1. U₂N₂Te (101) (I4/mmm), slab thickness = 7.3 Å: LDA DOS within ~0.2 eV of EF 2.074 states/eV per atom, spin polarization around the Fermi energy 96.68 %, maximum site-projected spin moment 1.517 Bohr magnetons
2. Na₂CdGeO₄ (I4̄): OFR2 (remark: doubtful: it includes the strain energy of another functional's geometry) ΔEf -1.63 eV per atom
3. In₂Al₃Ga₃P₆Sb₂ (Cm): vdW-DF2 (remark: doubtful: it includes the strain energy of another functional's geometry) ΔEf -0.32 eV per atom
4. Ag₂HgSnS₃Se (Cm), P_S (site 1 of 2), substitution level 1/12: HSE03 calculated largest eigenvalue gap in the neighborhood of the Fermi level 0.467 eV, calculated HOMO-LUMO gap 0.467 eV, total spin moment ms of the cell 1 Bohr magnetons, maximum site-projected spin moment 0.347 Bohr magnetons
5. TaNb2Mo3 (Pmma), (001) surface, 9.6 Å film: PBEsol electron work function 3.96 eV
6. AsSeCl (P6₃mc), two-dimensional (2D) nanosheet, layer count 2: mTASK (remark: doubtful) E_vac − E_VBM 7.02 eV
7. SrMg₅ (P6/mmm), Ba_Sr, substitution level 1/12: TM DOS within ~0.4 eV of EF 0.598 states/eV per atom
8. In₃Se₂S₂ (110) (C2/m), slab thickness = 11.1 Å: r2SCAN average nearest-neighbor distance 2.594 Å, height difference between the highest and lowest nuclei in the film 10.09 Å, minimum nearest-neighbour distance 2.484 Å
9. orthorhombic gadolinium nickelate (100), slab thickness = 5.5 Å: PBEsol+DMFT maximum long-time d-shell magnetic moment in the paramagnetic phase 0.965 Bohr magnetons, maximum short-time (τ = 0) d-shell moment 1.351 Bohr magnetons
10. Ti₄CoCu₃ (I4mm): PET-OMat-S (machine-learned potential) bulk modulus B0 133 GPa
11. CaNiSi₂ (112̄0) (P6₃/mmc), slab thickness = 9.6 Å: r2SCAN DOS within ~0.2 eV of EF 0.398 states/eV per atom
12. La₄CoSnBi (P2₁/m): r2SCAN DOS within ~0.4 eV of EF 0.542 states/eV per atom
13. Ta₄Nb₅ (P3̄m1), Pb_Ta (next to 8 Nb), substitution level 1/16: r2SCAN DOS within ~0.4 eV of EF 1.204 states/eV per atom
14. wolframite-type NiMoO4 (P2/c), Fe substituting for Ni, 1 in 4: HISS (remark: not the ground state; doubtful) calculated largest eigenvalue gap in the neighborhood of the Fermi level 1.806 eV; vs expt.: undoped NiMoO4 (P2/c): band gap 1.7 eV (polycrystal, 295 K, optical reflectance edge)
15. Nb2Mo4IrAl (Pm), neutral Nb vacancy (site 1 of 2), 32-atom cell: r2SCAN+SOC DOS within ~0.4 eV of EF 0.864 states/eV per atom
16. VCoSi (001) (Pnma), slab thickness = 10.1 Å: BLYP (remark: doubtful: it includes the strain energy of another functional's geometry) surface formation energy 2.37 J m⁻²